PET-MAD-S 1.6 (machine-learned potential) predicts that zinc indium aluminum oxide (Zn3InAlO6) [R3m] (under uniaxial strain of +2% in the [0001] direction, other dimensions fixed) has a strain energy of 3.933 meV atom⁻¹ and a stress along the uniaxial loading direction (positive for tension) of 5.438 GPa.

optB88-vdW gives NbCl2Br2 [Cm] (at 1.5 GPa) a calculated band gap of 0.82 eV.

rev-vdW-DF2 gives zirconium chloride (ZrCl3) [P6_3/mcm] (-3.6% equibiaxial strain in (10-10), other strain components zero) (remark: doubtful: the average over energy may be far from the value at the Fermi level itself, and can even change the other way) an electronic DOS in a window of about ±0.2 eV centered on the Fermi energy of 0.351 states/eV per atom.

PBE0@PBE predicts that S7SeSn4 [P3m1] has a calculated lowest direct bandgap of 2.608 eV.

GW (G0W0@PBE) gives cesium rubidium chloride (CsRbCl2) [P-3m1] ((0001) in-plane biaxial strain of +1%) a calculated lowest direct bandgap of 7.619 eV.

PBEsol gives In2O7Si2 [C2/m] ((001) in-plane biaxial strain of +2%) an a of 6.766 Å, a lattice parameter b of 8.832 Å, a lattice parameter c of 4.642 Å, a ρ of 4.896 g cm⁻³, a mean nearest-neighbour (NN) spacing of 1.729 Å and a shortest Si nearest-neighbour distance of 1.625 Å. When In2O7Si2 (C2/m) is measured, a = 6.626, b = 8.604, c = 4.707 Å (single crystal, 300 K, single-crystal X-ray diffraction, on the paper's own axes). When unstrained In2O7Si2 (C2/m) is measured, the density is 5112 kg/m³.

PBEsol gives ω-Nb [P6/mmm] a lowest zone-centre optic mode frequency (negative when imaginary) of -173.8 cm⁻¹.

PBEsol gives barium zirconium titanium oxide (Ba2ZrTiO6) [P4/mmm] (+1% equibiaxial strain in (100), other strain components zero) a mean nearest-neighbour (NN) spacing of 2.186 Å, a shortest O nearest-neighbour distance of 1.958 Å and a longest center-to-vertex distance in the O coordination polyhedron of 2.153 Å.

r²SCAN predicts that rhenium molybdenum oxide (ReMoO6) [Cmmm] ((100) in-plane biaxial strain of -1.5%) (remark: doubtful) has an electronic DOS in a window of about ±0.4 eV centered on the Fermi energy of 0.211 states/eV per atom.

GFN1-xTB (tight binding) predicts that CGe2Si3 [P3m1] (at a pressure of 8 GPa) has a volume of 17.5 Å³ per atom.

MACE-MPA-0 (machine-learned potential) gives zirconium indium boride (Zr2InB) [P6_3/mmc] a Hill shear modulus of 44.64 GPa, a VRH-averaged elastic modulus E of 116.0 GPa, a C11 of 137.9 GPa, a C12 of 67.01 GPa, a C13 of 70.38 GPa and a C33 of 181.6 GPa.

PBE+D3(BJ) gives S7SeTa3V [P3m1] a ΔE_f of -1.08 eV atom⁻¹.